DFT results

Compound & Space group & System & Functional & Remark & Result & experiment \\
\hline
scandium monoselenide & P6$_{3}$/mmc & in the unit cell of ScTe & GGA-PBEsol & - & mean distance to the nearest neighbour 2.908 Å; mean distance from the Se site to its 6 nearest neighbours 2.908 Å & - \\
hexagonal ReB2 & P63/mmc & -0.5% uniaxial strain along [0001] & GGA-PBEsol & - & volume 9.0 Å³ per atom & unstrained ReB2 (P63/mmc): volume 9.08 Å³/atom (diffraction) \\
zinc-blende CdS & F-43m & - & LAK & - & volume 26.6 Å³ per atom & volume 24.81 Å³/atom (diffraction) \\
TaTiC & P3m1 & - & PET-OMat-S (machine-learned potential) & - & formation energy -0.63 eV per atom & - \\
SrRh$_{2}$P$_{2}$ & I4/mmm & - & GGA-PBEsol & - & volume 17.8 Å³ per atom & - \\
BaCa3S4 & Pm-3m & - & GGA-PBEsol & - & bulk modulus 56 GPa & - \\
NiPd & I4$_{1}$/amd & - & GGA-PBEsol & - & density 10.85 g/cm³; mean distance to the nearest neighbour 2.594 Å; lattice constant a 3.668 Å; lattice constant c 7.510 Å; mean distance from the Pd site to its 12 nearest neighbours 2.615 Å & - \\
Al$_{3}$NP$_{2}$ & P3m1 & - & GGA-PBEsol & doubtful: the gap is so narrow that the bands may be crossed or inverted & theoretical band gap 0.02 eV & - \\
TaWMo$_{2}$ & Fm$\bar{3}$m & - & r²SCAN & - & volume 16.2 Å³ per atom & - \\
sodium indate & R$\bar{3}$m & -1.5% uniaxial strain parallel to [0001] & GLLB-SC & - & electron effective mass 0.37 electron masses & - \\
ditungsten nitride & I4$_{1}$/amd & in the unit cell of Ti$_{2}$N & GGA-PBEsol & - & density of states within about 0.2 eV of the Fermi level 0.722 states/eV per atom; Drude plasma energy (mean over directions) 5.921 eV; Drude plasma energy (in the basal plane) 5.692 eV; Drude plasma energy (along c) 6.355 eV; resistivity times mean free path, ρλ (mean over directions) 7.074 10⁻¹⁶ Ω m²; resistivity times mean free path, ρλ (in the basal plane) 7.327 10⁻¹⁶ Ω m² & - \\
ZrNb2C & P63/mmc & - & GGA-PBEsol & - & formation energy -0.33 eV per atom & - \\